Simulation summary

Within DFT (r2SCAN), the vanadium tungsten carbide VWC2 (space group Pmm2, #25) (under biaxial strain of -3% in the (001) plane) is found to have a longest distance from W to its first shell of neighbours of 2.160 Å and a strain normal to the (001) plane of 2.040 %.

When LiTaO3 (R3c) is measured, the volume is 10.57 Å³/atom (293 K, diffraction). Within DFT-PBE, LiTaO3 (lithium metatantalate) (space group Cmcm, #63) is found to have a volume of 14.4 Å³ per atom.

the lithium vanadium oxide Li8VO6 (space group R-3, #148) was studied in PBE+U, where its magnetic moment equals 0.07 μB per atom.

Within DFT (r2SCAN), TaMoS2Te2 (space group P-6m2) is found to have a density of states within about 0.2 eV of the Fermi level of 0.575 states/eV per atom.

HfWO5 (space group Pmn21) (+2% biaxial strain in the (100) plane) was studied in DFT-PBE, where its electron effective mass equals 0.85 electron masses.

Within DFT-PBEsol, TiC (space group Fm-3m) (on the lattice of TiN) is found to have a mean distance to the nearest neighbour of 2.103 Å and a mean distance from the C site to its 6 nearest neighbours of 2.103 Å.

In experiments on Rh (Fm-3m), the plasma energy is 5.19 eV (from infrared Drude fit, optical). In experiments on Rh (Fm-3m), the product of resistivity and mean free path is 4.5 10⁻¹⁶ Ω m² (film, by Fuchs' model, Fuchs-Sondheimer fit of resistivity against thickness). Rh (space group Fm-3m) was studied in DFT-PBE, where its density of states within about 0.2 eV of the Fermi level equals 1.401 states/eV per atom, its mean Fermi velocity equals 5.780 10⁵ m/s, its Drude plasma energy (mean over directions) equals 9.833 eV and its resistivity times mean free path, ρλ (mean over directions) equals 3.294 10⁻¹⁶ Ω m².

CdPtH6 (space group R-3) was studied in HSE06@PBE, where its calculated band gap equals 1.66 eV.

TlAlSSe (space group R3m) (+1.5% biaxial strain in the (0001) plane) was studied in DFT-PBEsol, where its lattice constant a equals 3.710 Å, its lattice constant c equals 22.36 Å, its density equals 6.400 g/cm³, its mean distance to the nearest neighbour equals 2.683 Å, its shortest distance from Se to its first shell of neighbours equals 2.572 Å and its longest distance from Se to its first shell of neighbours equals 2.572 Å.

Within DFT-PBE, CaIrSi3 (space group I4mm) is found to have a formation energy of -0.63 eV per atom.

Within DFT (r2SCAN), h-RuHfP is found to have a density of states within about 0.2 eV of the Fermi level of 0.559 states/eV per atom.

Experimentally, LiNbO3 (R3c) has a formation enthalpy of -1338 kJ/mol, or -2.774 eV/atom. LiNbO3 (lithium metaniobate) (space group C2/c, #15) was studied in MACE-MPA-0 (machine-learned potential), where its formation energy equals -2.61 eV per atom.

TiSi (titanium monosilicide) (space group P63/mmc, #194) was studied in DFT-PBE, where its volume equals 20.7 Å³ per atom.

the indium gallium aluminum nitride In3Ga2AlN6 (space group P3m1, #156) (uniaxial [11-20] strain of -1.5%) was studied in DFT-PBEsol (remark: doubtful: the gap is so narrow that the bands may be crossed or inverted), where its calculated band gap equals 0.07 eV.

Within DFT-PBEsol, GeSi3O8 (space group C2) (-1% biaxial strain in the (001) plane) is found to have a hole mass (harmonic mean over directions) of 2.411 m_e.

Experimentally, unstrained TiSi2 (Fddd) has a volume of 14.14 Å³/atom (diffraction). C54 titanium disilicide (under biaxial strain of +1.5% in the (001) plane) was studied in DFT-PBE, where its volume equals 14.6 Å³ per atom.